At the GGA-PBEsol level, ZrSi2O6 (C2) (+1.2% strain applied along the [010] axis) shows a cell volume per atom of 16 Å^3/atom.

At the AM05 level, Al3As2Sb (I-4m2) shows a cell volume per atom of 25 Å^3/atom.

According to GGA-PBE, CoBaCO2 (P4/mmm) has a cell volume per atom of 13 Å^3/atom.

At the GGA-PBEsol level, hexagonal vanadium diboride shows a cell volume per atom of 8 Å^3/atom. In the lab, it shows a volume of 7.93 Å³/atom (295 K, diffraction).

At the GGA-PBEsol level, ordered PbS0.9Se0.1 (C2/m) (+4.5% strain applied along the [001] axis) shows a cell volume per atom of 26 Å^3/atom.

At the PET-OMat-S (machine-learned potential) level, MnFe4Pt2Ni3 (Pm) shows a cell volume per atom of 13 Å^3/atom.

At the SevenNet-l3i5+D3(BJ) (machine-learned potential) level, ordered AlSe0.5S0.5 (R3m) shows a cell volume per atom of 23 Å^3/atom.

According to GFN1-xTB (tight binding), In3Ga5N8 (P3m1) has a cell volume per atom of 14 Å^3/atom.

At the EAM (force field) level, Mo2W (P-3m1) shows a cell volume per atom of 16 Å^3/atom.

According to r²SCAN, elemental gallium (I-43d) has a cell volume per atom of 18 Å^3/atom. In experiments on Ga (Cmcm), the volume is 18.63 Å³/atom (220 K, diffraction).

According to LDA, PbGe2C (R3m) (biaxially strained by -0.8% in the (11-20) plane) has a cell volume per atom of 19 Å^3/atom.

According to PET-OMat-S (machine-learned potential), Sr3Zr3In2N2 (P-4m2) (+1.2% biaxial strain in the (001) plane) has a cell volume per atom of 23 Å^3/atom.

At the GFN1-xTB (tight binding) level, ordered Sn0.125Ge0.625Si0.25 (R3m) (biaxially strained by +1.5% in the (0001) plane) shows a cell volume per atom of 25 Å^3/atom.

At the rev-vdW-DF2 level, MoReS4 (Cm) shows a cell volume per atom of 18 Å^3/atom.

According to GGA-PBEsol, B2NAs (P-4m2) (biaxially strained by +1% in the (110) plane) has a cell volume per atom of 10 Å^3/atom.

At the MS2 level, C15 LaMg2 (Fd-3m) shows a cell volume per atom of 28 Å^3/atom. In the lab, it shows a volume of 28.14 Å³/atom (diffraction).

According to PBE+D3, CdSiN2 (R3m) (under 8 GPa) has a cell volume per atom of 12 Å^3/atom.

According to LDA, ordered W0.5Mo0.5N (P3m1) (P3m1 ordering, 12% unlike pairs) has a cell volume per atom of 10 Å^3/atom.

According to GGA-PBEsol, VTaO5 (I4mm) has a cell volume per atom of 17 Å^3/atom. When VTaO5 (Pnma) is measured, the volume is 16.19 Å³/atom (diffraction).

According to r²SCAN, GaMnNi2 (Fm-3m) has a cell volume per atom of 12 Å^3/atom.

At the rev-vdW-DF2 level, BN (P-6m2) (+1.5% biaxial strain in the (0001) plane) shows a cell volume per atom of 9 Å^3/atom. In the lab, unstrained BN (F-43m) shows a volume of 5.91 Å³/atom (diffraction).

At the PBE+U level, BaAl2HfO6 (R32) shows a cell volume per atom of 11 Å^3/atom.

At the GGA-PBEsol level, Li2AuAsTe4 (P-42m) shows a cell volume per atom of 30 Å^3/atom.

At the LDA level, rock-salt PbTe (Fm-3m) (+0.5% biaxial strain in the (001) plane) shows a cell volume per atom of 32 Å^3/atom. Measurements on unstrained PbTe (Fm-3m) find a volume of 33.60 Å³/atom (diffraction).